Calculated properties

We ran HISS on Li_Au (site 1 of 2) in Au3Ag [I4/mmm, tetragonal] (1 in 24) and found that its average DOS within approximately ±0.4 eV of the Fermi level is 0.227 states/eV per atom. When InFeIr2O7 [Imma, orthorhombic] is calculated with PET-OMat-S (machine-learned potential) (remark: not the ground state), the volume is 11.6 Å³/atom. We ran DFT (PBEsol) on PtAg3Zn4 [P4/mmm] and found that its average DOS within approximately ±0.2 eV of the Fermi level is 0.270 states/eV per atom. We ran HSE12s on a (100) slab of MnNi2Zn [I4/mmm, tetragonal] (5.6 Å film) (remark: doubtful) and found that its work function Φ is 4.04 eV. We ran DFT (PBEsol) on Ti_Y in YScO4 [Cm, monoclinic] (25% Ti) and found that its net spin magnetisation per cell is 1 Bohr magnetons and its highest spin magnetic moment among all atomic sites is 0.206 Bohr magnetons. When AgAu8Cu6 [R-3, rhombohedral] is calculated with PET-MAD-S 1.6 (machine-learned potential), the Hill shear modulus is 23.65 GPa, the Hill-averaged Young's modulus is 66.34 GPa, the maximum zone-centre vibrational frequency of the computational cell is 205.2 cm-1, the excess enthalpy over a mechanical mixture of P-3m1 Au3Cu2 and P-3m1 Ag3Cu2 is -9.149 meV per atom, the Poisson's ratio from the Hill-averaged bulk and shear moduli is 0.403 and the longitudinal wave velocity of the polycrystalline aggregate is 3.232 km s⁻¹. We ran rev-vdW-DF2 on a (100) slab of Au4Ag3In2 [C2/m, monoclinic] (8.8 Å film) and found that its work function Φ is 4.50 eV. We ran PET-MAD-S 1.6+D3(BJ) (machine-learned potential) on Ag2In2TeSe3 [C2, monoclinic] and found that its incompressibility is 47 GPa. We ran HSE06 hybrid DFT on a neutral Ru-on-Ag antisite in Ru6IrAg [P4/mmm] (32-atom cell, from the pure elements) (remark: doubtful: it includes the strain energy of another functional's geometry) and found that its formation energy E_f is -2.31 eV. We ran MS1 on Fe8InGaAl6 [Fmmm, orthorhombic] (remark: doubtful: it includes the strain energy of another functional's geometry) and found that its excess enthalpy over a mechanical mixture of Pmmm Fe4GaAl3 and Pmmm Fe4InAl3 is 9.597 meV per atom. When Pd3Cu7 [C2/m] is calculated with r2SCAN meta-GGA, the volume is 12.6 Å³/atom. When Br substituting for S in MoSTe [Pnma] (1 in 8) is calculated with BEEF-vdW, the theoretical widest DOS gap near the Fermi level EF is 0.570 eV and the theoretical energy separation between the highest filled and lowest empty states is 0.000 eV. When neutral V_Ge in Co7Ge [Pmm2, orthorhombic] (32-atom cell) is calculated with DFT (PBEsol), the average DOS within approximately ±0.4 eV of the Fermi level is 1.098 states/eV per atom, the spin polarization near EF is -54.69 %, the net spin magnetisation per cell is 41.64 Bohr magnetons and the highest spin magnetic moment among all atomic sites is 1.627 Bohr magnetons. We ran r2SCAN meta-GGA on La2CoSi [R3m, rhombohedral] and found that its volume is 28.1 Å³/atom. When I_Cl (site 1 of 2) in Bi2STeCl2 [P3m1, trigonal] (1 in 8) is calculated with SevenNet-l3i5+D3(BJ) (machine-learned potential), the energy of substitution is 0.58 eV. We ran r2SCAN meta-GGA on neutral V_Ni (next to 6 Ni and 6 Pt) in Pt7Ni5 [P2/m, monoclinic] (24-atom cell) and found that its average DOS within approximately ±0.4 eV of the Fermi level is 1.036 states/eV per atom, its spin polarization near EF is -45.03 %, its net spin magnetisation per cell is 12.95 Bohr magnetons and its highest spin magnetic moment among all atomic sites is 1.022 Bohr magnetons. When EuCr2As2 [Immm, orthorhombic] is calculated with DFT (PBEsol), the length of lattice vector a is 3.853 Å, the b lattice parameter is 3.855 Å and the unit-cell parameter c is 11.98 Å. We ran DFT (PBEsol) on a (100) slab of MnRh5Cu2 [I4/mmm, tetragonal] (7.5 Å film) and found that its surface formation energy is 2.56 J/m^2. We ran HSE12s on Mg2InCuAl3Ge2 [Amm2, orthorhombic] and found that its theoretical band gap is 0.00 eV. We ran HSE06+D3(BJ) on HfZrSn2Se8 [P-1, triclinic] and found that its formation energy from the elements is -0.92 eV atom⁻¹. We ran DFT (PBEsol) on Sn_As in CoAsO4 [Imma, orthorhombic] (1 in 4) (remark: doubtful: it relaxed to a cell whose proportions differ from the given one's by over 8%) and found that its net spin magnetisation per cell is 1 Bohr magnetons and its highest spin magnetic moment among all atomic sites is 0.202 Bohr magnetons. When the (110) surface of Y3ScIr4 [P4/mmm] (4.6 Å film) is calculated with HSE06 hybrid DFT, the theoretical band gap is 0.00 eV. When a (110) slab of ZrGeO4 [I4_1/amd, tetragonal] (9.5 Å film) is calculated with rigid-ion Morse (force field), the surface formation energy is 1.93 J/m^2. When neutral V_La (10-fold site) in La8Ge5Bi [I-4, tetragonal] (28-atom cell) is calculated with r2SCAN+SOC (remark: doubtful: the average over energy may be far from the value at the Fermi level itself, and can even change the other way), the average DOS within approximately ±0.4 eV of the Fermi level is 0.489 states/eV per atom. When UPS [P4/nmm, tetragonal] is calculated with DFT (PBEsol), the theoretical band gap is 0.00 eV. Experimentally, it has a band gap of 0 eV (a metal, no gap). When Ta_Y in AlB2-type YB2 (1 in 8) is calculated with DFT (PBEsol), the average DOS within approximately ±0.4 eV of the Fermi level is 0.281 states/eV per atom. When MnAl2 [Fddd] is calculated with PBEsol+DMFT, the largest long-lived d-shell local moment in the paramagnetic state is 1.417 Bohr magnetons and the max. instantaneous d moment is 2.383 Bohr magnetons. We ran HSE06 hybrid DFT on SrMgO2 [P3121] and found that its C44 is 40.83 GPa, its Poisson's ratio from the Hill-averaged bulk and shear moduli is 0.303, its longitudinal wave velocity of the polycrystalline aggregate is 6.218 km s⁻¹, its transverse sound velocity vt of the polycrystalline aggregate is 3.305 km s⁻¹ and its Debye characteristic temperature from elastic data is 443.1 K. We ran PBEsol+DMFT on a (110) slab of Sc2NbZn [P4/mmm, tetragonal] (8.7 Å film) and found that its largest long-lived d-shell local moment in the paramagnetic state is 0.215 Bohr magnetons, its max. instantaneous d moment is 1.828 Bohr magnetons and its quasiparticle mass enhancement 1/Z is 1.045. We ran DFT (PBEsol) on Sc_Zr (site 1 of 2) in ordered Hf0.2Zr0.8Co [P4/mmm, tetragonal] (1 in 16) and found that its length of lattice vector a is 3.141 Å, its unit-cell parameter c is 15.63 Å, its average distance from the dopant site to its 8 nearest neighbors is 2.737 Å and its relative change in volume per atom is -0.138 %. We ran r2SCAN meta-GGA on Cr_Ti in MgAgAs-type TiPtGe (25% Cr) and found that its length of lattice vector a is 5.945 Å, its average distance from the dopant site to its 4 nearest neighbors is 2.582 Å and its relative change in volume per atom is -0.262 %. When Al substituting for Zn (next to 12 Zn) in TaZn7 [Fm-3m] (1 in 28) is calculated with r2SCAN+SOC, the energy of substitution is -0.01 eV.